Crystal; Space group; System; Method; Remark; Result; observed
Br5Ca2ClInTl; P1; -; r²SCAN+SOC; -; electron band mass 1.25 m_e; -
CGeSi2; P3m1; +0.8% (0001) biaxial strain; r2SCAN; -; "ρλ product along [001] 65.69 10⁻¹⁶ Ω m²; strain energy 1.313 meV/atom; average in-plane stress (σxx + σyy)/2 (tensile > 0) 1.806 GPa"; -
chalcopyrite BCuSe2; -; -; LDA; -; ΔEf -0.14 eV per atom; -
Cd2O6SbY; R3; -; PBEsol; -; atomic volume 13.1 A^3/atom; -
intermetallic WPt2Ni; I4/mmm; -; OFR2; -; atomic volume 13.9 A^3/atom; -
NbMo3S2Se6; P3m1; -; GFN1-xTB (tight binding); doubtful: it relaxed to a cell whose proportions differ from the given one's by over 8%; near-Fermi-level density of states (DOS, window half-width ≈ 0.4 eV) 0.282 states/eV per atom; -
intermetallic Ba2SrCd2; P-3m1; -; MACE-MPA-0 (machine-learned potential); -; ΔEf -0.22 eV per atom; -
rock-salt BaO; Fm-3m; +1.2% (001) biaxial strain; PBEsol; -; "wavenumber of the lowest-lying optical phonon at the Brillouin zone centre (negative if imaginary) 12.00 cm-1; relative permittivity εr (electronic contribution, averaged over directions) 4.268; mean long-wavelength refractive index 2.066; double refraction (ne − no) 0.014"; "unstrained BaO (Fm-3m): electronic permittivity 4 (square of refractive index); unstrained BaO (cubic, Fm-3m): refractive index 1.9841 (single crystal, at 589 nm, 298 K)"
gold oxide (Au2O3); Fdd2; -; HSE06; -; atomic volume 13.3 A^3/atom; volume 12.95 Å³/atom (diffraction)
BaInSiH; P3m1; on the lattice of BaInGeH; HSE06; -; calculated min. direct gap 1.266 eV; -
GeLiSb; P63mc; -; MACE-MPA-0 (machine-learned potential); -; "VRH shear modulus G 11.00 GPa; Hill-averaged Young's modulus 29.32 GPa; elastic stiffness coefficient c11 57.18 GPa; elastic stiffness coefficient c12 24.07 GPa; elastic stiffness coefficient c13 19.87 GPa; elastic stiffness coefficient c33 32.68 GPa"; -
scandium titanium magnesium nitride (Sc2TiMgN); P4/mmm; -; HSE06; -; calculated band gap Eg 0.00 eV; -